Simulation summary

GGA-PBE run on GaAlAsSb in R3m, (11-20) surface, 4.2 Å film finished: E_vac − E_CBM = 3.70 eV
PET-OMat-S (machine-learned potential) run on Al₂GaSb₃ in P3m1, Hg substitutional on Al (site 1 of 2), 1 in 8 finished: energy of substitution = 0.84 eV
PBE+D3(BJ) run on ordered BiSbSe₁.₅S₁.₅ in Pm finished: average distance from S to its 3 nearest neighbors = 2.784 Å
GGA-PBEsol run on ordered In₀.₈Ga₀.₂As₀.₈Sb₀.₂ in R3m, (112̄0) slab, 4.3 Å film finished: calculated Eg^dir = 1.586 eV
GGA-PBE run on As₃Mg₂Sn₂ in R3m, (112̄0) slab, 10.1 Å film finished: specific surface energy = 0.34 J/m²
GGA-PBE run on AuCu₃Sn₄ in C2/m, Cd substitutional on Au, 1 in 4 finished: D(E) averaged from about 0.4 eV below to about 0.4 eV above EF = 0.351 states/eV per atom
PBE0 run on rutile-type F₂Ni, Se substitutional on F, under -0.8% of biaxial strain in the (001) plane, 1 in 16 finished: calculated ε(lowest unoccupied) − ε(highest occupied) = 2.505 eV, total spin moment per cell = 1 μ_B, maximum spin magnetic moment on a single atom = 1.754 μ_B
PBE+D2 run on Ga5Al3N3Sb4As in P3m1 finished: D(E) averaged from about 0.4 eV below to about 0.4 eV above EF = 0.232 states/eV per atom
TPSS run on ordered Hf₀.₇₅Zr₀.₂₅O₂ in P1 (remark: doubtful: it includes the strain energy of another functional's geometry) finished: alloy formation enthalpy from the Pca21 parent compounds HfO₂ and ZrO₂ = 0.383 meV atom⁻¹
r²SCAN run on ordered Hg₀.₅Zn₀.₅Se₀.₅Te₀.₅ in R3m, (112̄0) slab, 4.3 Å film finished: E_vac − E_CBM = 3.73 eV
rVV10 run on α-GeSe in Pnma, sheet, 2 layers finished: hole conductivity effective mass (directional harmonic mean) = 0.276 m0
GGA-PBE run on CN₂Zr₃ in I4/mmm, (001) slab, 13.8 Å film (remark: doubtful: it includes the strain energy of another functional's geometry) finished: specific surface energy = 1.11 J/m²
PBE+D3 run on ordered BiSbSe₁.₅Te₁.₅ in Cm, sheet, 1 layer (remark: doubtful) finished: valence band maximum below the vacuum level = 5.39 eV
GGA-PBE run on AsAuTe₂ in P3m1, (112̄0) slab, 9.4 Å film (remark: doubtful: it includes the strain energy of another functional's geometry) finished: specific surface energy = 0.09 J/m²
GGA-PBEsol run on PtNiGe2 in Pmn21, (100) surface, 5.4 Å film finished: D(E) averaged from about 0.4 eV below to about 0.4 eV above EF = 0.535 states/eV per atom
GGA-PBE run on AlV₂Zn in P4/mmm (remark: doubtful) finished: average Fermi velocity = 2.797 10⁵ m/s
HSE run on rutile (O₂Ti), F substitutional on O, 1 in 16 finished: calculated largest Eg near the Fermi energy = 3.318 eV, calculated ε(lowest unoccupied) − ε(highest occupied) = 0.000 eV [experimental value: undoped O2Ti (rutile, P42/mnm): band gap = 3.0 eV (bulk)]
r²SCAN run on OsSbSe in P2₁/c finished: calculated VBM–CBM gap = 1.31 eV
SCAN run on θ-Al2O3 in C2/m, (100) surface, 17.4 Å film (remark: doubtful: it includes the strain energy of another functional's geometry) finished: specific surface energy = 0.88 J/m² [experimental value: Al2O3 (phase not stated): mean surface energy = 0.905 J/m² (polycrystal)]
PET-OMAD-S (machine-learned potential) run on AgCl₂Na in P4/mmm, (110) slab, 11.0 Å film finished: specific surface energy = 0.16 J/m²
HSE run on HfS₅SeZr₂ in P3m1, As substitutional on Se, 1 in 4 (remark: doubtful) finished: total spin moment per cell = 0.000 μ_B, maximum spin magnetic moment on a single atom = 0.000 μ_B
GGA-PBEsol run on ordered In₀.₂₅Ga₀.₂₅Al₀.₅N in P3m1, (112̄0) slab, 8.1 Å film finished: specific surface energy = 1.71 J/m²
GGA-PBE run on H₃Li₂Rb in P3̄m1, (112̄0) slab, 8.3 Å film (remark: doubtful: the cells may differ in a second way, such as a distortion that only some of them made, so their differences needn't come from the stated change) finished: E_vac − E_CBM = 0.83 eV
PBE+D3(BJ) run on 1T-Te₂V finished: mean atomic volume = 23.4 Å^3/atom [experimental value: Te2V (C2/m): volume = 24.47 Å³/atom (diffraction)]
GGA-PBEsol run on ordered Cs₀.₅Na₁.₅O in C2/m finished: electron effective mass = 0.34 m0
DFT-LDA run on BiSbSeTe2 in R3m, sheet, 1 layer finished: calculated Eg^dir = 1.183 eV
PET-OMat-S+D3(BJ) (machine-learned potential) run on Al₃As₆Ga₂In in Pm, neutral missing As atom (site 5 of 6), 24-atom cell, from the pure elements finished: defect formation energy = 2.24 eV
r²SCAN run on PdSn₄ in Ccce, (001) slab, 12.8 Å film (remark: doubtful: it includes the strain energy of another functional's geometry) finished: specific surface energy = 0.66 J/m²
GGA-PBEsol run on damiaoite (In₂Pt) finished: formation energy = -0.48 eV per atom
PET-OMat-S (machine-learned potential) run on pyrite-type Se₂Zn, (110) slab, 9.0 Å film finished: specific surface energy = 0.25 J/m²
GGA-PBEsol run on Rb3BrI2 in P4/mmm, (110) surface, 9.1 Å film finished: E_vac − E_CBM = 1.76 eV
DFT-LDA run on B2 RuAl in Pm-3m, neutral Ru vacancy, 32-atom cell, Ru-rich (remark: doubtful: it includes the strain energy of another functional's geometry) finished: defect formation energy = 1.79 eV